{"formula": "monoclinic NaSbS2", "sg": "C2/c", "measured": "NaSbS2 (P-1): volume 23.95 Å³/atom (diffraction)", "xc": "AM05", "volume [Å³/atom]": 24.0}
{"formula": "NaH3Se2O6", "sg": "P21/c", "xc": "vdW-DF-cx", "volume [Å³/atom]": 11.8}
{"formula": "D019 YAl3", "sg": "P63/mmc", "xc": "r2SCAN+D3", "volume [Å³/atom]": 19.3}
{"formula": "C12A7", "sg": "#82", "xc": "revPBE", "volume [Å³/atom]": 15.3}